Task: estimate the PBE result for rhombohedral ZnZrO3 [R3c, rhombohedral] (remark: doubtful).
Answer: mean bond length between the Zn site and its 6 nearest neighbours 2.211 Å

Task: estimate the PET-MAD-S 1.6 (machine-learned potential) result for tetragonal AuTlTe2 [I-4m2, tetragonal].
Answer: C11 25.64 GPa, C12 32.38 GPa, C13 31.30 GPa, C33 48.77 GPa and C44 12.82 GPa

Task: estimate the r²SCAN result for orthorhombic ordered TiTa0.5Nb0.5Al6 [Pmmm, orthorhombic] (-2% [100] uniaxial strain).
Answer: density of states within about 0.4 eV of the Fermi energy 0.276 states/eV per atom, total energy per atom referenced to zero strain 4.103 meV per atom and uniaxial stress σ (positive in tension) -3.930 GPa

Q: What does PBEsol give for tetragonal LuAgS2 [I4_1/amd, tetragonal] (-0.8% (100) biaxial strain)?
A: The hole effective mass (harmonic mean over directions) is 0.435 m_e, the total energy per atom referenced to zero strain is 1.068 meV per atom and the direction-averaged in-plane stress σip (positive for tension) is -1.085 GPa.

Task: estimate the PBEsol result for tetragonal Ge2HfSnO6 [I4/m, tetragonal].
Answer: ΔHf -1.82 eV atom⁻¹

Q: What does PBE+D3(BJ) give for monoclinic ordered NbWS0.5Se3.5 [Pm, monoclinic] (+1% (001) biaxial strain)?
A: The average volume per atom is 20.5 Å³ per atom.

Q: What does HSE06@PBE give for monoclinic Au2AsPO8 [C2, monoclinic] (+0.5% (001) biaxial strain)?
A: The calculated minimum direct band gap is 3.519 eV.

Task: estimate the PBEsol result for orthorhombic CuRuRhNiAl4 [Pmm2, orthorhombic] (shear strain of +1.5% between the [100] and [010] directions).
Answer: density of states within about 0.2 eV of the Fermi energy 0.457 states/eV per atom, total energy per atom referenced to zero strain 1.129 meV per atom and shearing stress 1.882 GPa

Q: What does PBE give for orthorhombic SrV2Rh2 [Fddd, orthorhombic]?
A: The largest on-site spin moment is 0.940 μB.

Q: What does SevenNet-l3i5 (machine-learned potential) give for hexagonal CsBa2PCl2 [P-6m2, hexagonal]?
A: The average volume per atom is 39.0 Å³ per atom.

Q: What does MACE-MPA-0 (machine-learned potential) give for tetragonal Pb2TiSnO6 [I4/m, tetragonal]?
A: The lowest optical-branch frequency at the BZ center (negative for an imaginary mode) is -67.76 1/cm.

Task: estimate the PET-OMat-S+D3(BJ) (machine-learned potential) result for trigonal MoSeTe [P3m1, trigonal] (+0.75% (0001) biaxial strain).
Answer: total energy per atom referenced to zero strain 1.353 meV per atom and direction-averaged in-plane stress σip (positive for tension) 1.292 GPa

Q: What does MACE-MPA-0 (machine-learned potential) give for beta1-PdZn (uniaxial ε_[100] = +2%, ε⊥ = 0)?
A: The lowest optical-branch frequency at the BZ center (negative for an imaginary mode) is 139.3 1/cm.

Task: estimate the PET-OMat-S (machine-learned potential) result for tetragonal PdMnSb [I-4m2, tetragonal] (remark: not the ground state; doubtful).
Answer: average volume per atom 20.0 Å³ per atom
Measurements on PdMnSb (F-43m) find a volume of 20.16 Å³/atom (diffraction).

Q: What does PBEsol give for orthorhombic NbWV2O8 [Pmmm, orthorhombic]?
A: The net magnetic moment μ is 0.30 Bohr magnetons per atom.

Q: What does MACE-MPA-0 (machine-learned potential) give for tetragonal PtGeSi [I-4m2, tetragonal]?
A: The ΔHf is -0.05 eV atom⁻¹.